DFT results

PBE+D4 run on Ga4PAs3 (space group P3m1, #156) finished: mean atomic volume = 22.2 Å3/atom
GGA-PBE run on Pb6SSe2Te3 (space group C2), +2.4% biaxial strain in the (100) plane finished: mean atomic volume = 33.3 Å3/atom
r²SCAN run on ZrMn2 (space group Fd-3m, #227) (remark: doubtful) finished: mean atomic volume = 15.0 Å3/atom
PET-MAD-S 1.6 (machine-learned potential) run on Hf3TiO8 (space group P2/m, #10), at 3 GPa finished: mean atomic volume = 11.8 Å3/atom
MACE-MPA-0 (machine-learned potential) run on KYSn2O6 (space group Amm2, #38) finished: mean atomic volume = 13.7 Å3/atom
GGA-PBEsol run on FeCoNi2B2 (space group Fmm2, #42) finished: mean atomic volume = 8.5 Å3/atom
GGA-PBEsol run on InP (space group Immm, #71) finished: mean atomic volume = 20.8 Å3/atom [experiment: InP (F-43m): volume 25.27 Å³/atom (diffraction)]
rev-vdW-DF2 run on Pd3P2S8 (space group P-3m1, #164), +1.5% [1-100] uniaxial strain finished: mean atomic volume = 22.9 Å3/atom [experiment: unstrained Pd3P2S8 (P-3m1): volume 22.54 Å³/atom (diffraction)]